Simulation summary

compound & symmetry & system & method & remark & result & experiment \\
\hline
GeSi3C3Sn & Cm & under biaxial strain of +1.5% in the (001) plane & r²SCAN & - & density of states within about 0.2 eV of the Fermi level 0.037 states/eV per atom; energy relative to the unstrained cell 5.967 meV/atom; mean in-plane stress, positive in tension 4.557 GPa & - \\
PtSi & P6_3mc & - & PBE & - & volume 19.5 Å³ per atom & PtSi (Pnma): volume 14.79 Å³/atom (diffraction) \\
SnSi7Ge8 & Pm & +2% biaxial strain in the (100) plane, other dimensions held & PBEsol & - & energy relative to the unstrained cell 9.475 meV/atom; mean in-plane stress, positive in tension 3.417 GPa & - \\
Cd6S3SeTe2 & P3m1 & +1.5% uniaxial strain along [11-20] & Stillinger-Weber (force field) & - & volume 28.3 Å³ per atom & - \\
C3Si & P-4m2 & - & LDA & - & bulk modulus 301 GPa & - \\
In3GaAl2P6 & P3m1 & - & LDA & - & calculated band gap 0.68 eV & - \\
CoWP & Pnma & shear strain of +3% between the [100] and [010] directions & revPBE & doubtful: the average over energy may be far from the value at the Fermi level itself, and can even change the other way & density of states within about 0.4 eV of the Fermi level 0.641 states/eV per atom & - \\
SiGe & R-3m & +1% uniaxial strain along [11-20] & GFN1-xTB (tight binding) & without LO-TO splitting & top optical phonon 432 cm⁻¹ & Si0.5Ge0.5 (diamond-type random alloy, Fd-3m): highest zone-centre phonon 490 cm⁻¹ (film, 300 K, Raman scattering) \\